Computed values

Q: What does PBE0-1/3 give for LaCmBr₃Cl₃ (space group P6̄) (m/n superlattice, m = 1, n = 1)?
A: The maximum local spin moment is 6.774 μB.

Task: estimate the HSE06 result for CaMnO₂ (space group Pmmm) (m/n superlattice, m = 3, n = 3).
Answer: maximum local spin moment 4.584 μB

Task: estimate the PBEsol result for W₂Co₅Ir₅ (space group Pmma) (m/n superlattice, m = 2, n = 2) (remark: doubtful).
Answer: maximum local spin moment 0.786 μB

Q: What does HSE06 give for Cs₂MoI₃Br₃ (space group P3m1) (m/n superlattice, m = 1, n = 1)?
A: The maximum local spin moment is 1.784 μB.

Task: estimate the PBEsol result for MnZnMo₂O₈ (space group P2) (m/n superlattice, m = 1, n = 1).
Answer: maximum local spin moment 3.697 μB

Q: What does PBEsol+SOC give for LaGdTa₂O₈ (space group P2) (m/n superlattice, m = 1, n = 1)?
A: The maximum local spin moment is 6.744 μB and the maximum on-site orbital magnetic moment (absolute value) is 0.016 μB.

Q: What does PBEsol+D3(BJ) give for CeAuSbBi (space group Pmm2)?
A: The maximum local spin moment is 0.505 μB.

Q: What does AM05 give for TiAg (space group Pmma) (remark: doubtful: the result may owe much to the strain of another method's geometry)?
A: The maximum local spin moment is 0.660 μB.

Q: What does HSEsol give for 1T-MnSe2 (space group P-3m1)?
A: The maximum local spin moment is 3.757 μB.
In experiments on MnSe2 (pyrite, Pa-3), the ordered moment is 5 μB (for Mn).

Q: What does PBEsol give for Nd₂O₃ (space group P3̄m1)?
A: The maximum local spin moment is 2.827 μB.
When Nd2O3 (P-3m1) is measured, the ordered moment is 1.87 μB (trigonal A-type, ceramic, for Nd, 0.28 K, neutron powder diffraction).

Task: estimate the HSE06 result for NaTbSe₂ (space group R3̄m).
Answer: maximum local spin moment 5.906 μB

Task: estimate the r2SCAN result for Ba2FeRuO6 (space group Fm-3m).
Answer: maximum local spin moment 4.002 μB